First-principles data

Calculations on Hg4 S1 Se3 (Pm, No. 6) with rev-vdW-DF2 yield a V/N of 26.7 Å^3/atom.

With DFT-r2SCAN, we obtain for Cu2 Hg1 S2 Te2 Zr1 (C2, No. 5) (ε_[001] = -2.25%, uniaxial) a V/N of 25.4 Å^3/atom.

With DFT-HSE06, we obtain for scandium disilicide (ScSi2) (Cmcm, No. 63) a V/N of 16.6 Å^3/atom. Experimentally, ScSi2 (P6/mmm) has a volume of 15.02 Å³/atom (diffraction).

Calculations on TaMoSi (Pnma) with DFT-r2SCAN yield a V/N of 15.4 Å^3/atom.

Calculations on Lu6ZnIn2 (P-62m) with DFT-PBEsol yield a V/N of 24.7 Å^3/atom.

With DFT-r2SCAN, we obtain for Ra1 S1 Sr1 Te1 (R3m, No. 160) a V/N of 36.9 Å^3/atom.

Calculations on Cu6 Ge1 (R-3m, No. 166) with DFT-r2SCAN yield a V/N of 12.0 Å^3/atom.

With DFT-HSE06, we obtain for K3 Se1 Ta1 Te3 (Cmc21, No. 36) (Cm-type order, 39% pairs of dissimilar atoms) a V/N of 38.8 Å^3/atom.

With rigid-ion Morse (force field), we obtain for ilmenite-type zinc metatitanate (R-3, No. 148) (R-3-type order, 25% pairs of dissimilar atoms) a V/N of 10.4 Å^3/atom.

With DFT-r2SCAN, we obtain for Hg2 Si1 Te4 (I-42m, No. 121) a V/N of 34.7 Å^3/atom.

Calculations on Pd3 Ti1 (Pmmn, No. 59) with MEAM (force field) yield a V/N of 14.9 Å^3/atom. Measurements on Pd3 Ti1 (Pm-3m) find a volume of 13.94 Å³/atom (diffraction).

Calculations on Bi2 Hf1 P2 Ti3 (P3m1, No. 156) with DFT (LDA) yield a V/N of 18.4 Å^3/atom.

With DFT-PBEsol, we obtain for Al3 Ca4 Rh1 (Pmm2, No. 25) a V/N of 25.8 Å^3/atom.

Calculations on Al1 C1 Zr3 (Pm-3m, No. 221) (+0.5% biaxial strain parallel to (001)) with DFT-PBEsol yield a V/N of 18.1 Å^3/atom.

With DFT-HSE06, we obtain for Cl6 Cs1 Mn1 Y1 (P312, No. 149) a V/N of 34.7 Å^3/atom.

With PET-OMat-S (machine-learned potential), we obtain for Ge1 Pb2 (P-3m1, No. 164) a V/N of 29.7 Å^3/atom.

With DFT-PBEsol, we obtain for zinc sulfide (ZnS) (I4/m, No. 87) a V/N of 23.0 Å^3/atom. Experimentally, ZnS (10-layer polytype, P63mc) has a volume of 19.76 Å³/atom (diffraction).

With DFT-r2SCAN, we obtain for Ag10 Al1 Cd1 (C2/m, No. 12) a V/N of 17.3 Å^3/atom.

Calculations on KHI2 (R-3m) with DFT-r2SCAN yield a V/N of 46.0 Å^3/atom.

With DFT-HSE06, we obtain for Au7 Ni1 (I4/mmm, No. 139) a V/N of 16.8 Å^3/atom.

Calculations on Hg4 S3 Te3 Zn2 (P3m1, No. 156) with PET-OMat-S+D3(BJ) (machine-learned potential) yield a V/N of 28.1 Å^3/atom.

With rVV10, we obtain for krypton (Kr) (P63/mmc, No. 194) (at p = 1.5 GPa) a V/N of 36.1 Å^3/atom.

With DFT-r2SCAN, we obtain for Co6 Ge6 Ti1 (P6/mmm, No. 191) a V/N of 12.6 Å^3/atom.

With DFT-PBEsol, we obtain for Ag3 Cu1 O12 V4 (Immm, No. 71) (+3% biaxial strain parallel to (001)) a V/N of 10.3 Å^3/atom.

With SevenNet-l3i5+D3(BJ) (machine-learned potential), we obtain for tetracyanoethylene (C6N4) (P21/c, No. 14) (-0.8% biaxial strain parallel to (010)) a V/N of 15.3 Å^3/atom.

With PET-OMat-S (machine-learned potential), we obtain for Ca2 Co1 O6 Zn1 (C2/m, No. 12) a V/N of 11.2 Å^3/atom.

Calculations on GaB3P2Sb2 (Amm2) with r2SCAN+SOC yield a V/N of 16.8 Å^3/atom.

With DFT-r2SCAN, we obtain for Ca1 In1 N1 Sr1 (Cmcm, No. 63) a V/N of 24.4 Å^3/atom.

With DFT-PBEsol, we obtain for Mo3 Nb1 Ta2 (I4/mmm, No. 139) (I4/mmm-type order, 67% pairs of dissimilar atoms) a V/N of 16.3 Å^3/atom.

Calculations on Cu1 Fe1 Ni2 Pt1 (Cm, No. 8) (R3m-type order, 40% pairs of dissimilar atoms) with MACE-MPA-0 (machine-learned potential) yield a V/N of 12.6 Å^3/atom.

Calculations on Hf1 Se6 Zr2 (P-3m1, No. 164) with DFT-PBEsol yield a V/N of 22.6 Å^3/atom.

With PET-MAD-S 1.6 (machine-learned potential), we obtain for Ag2 As1 Cu1 Se4 (Ama2, No. 40) a V/N of 23.8 Å^3/atom.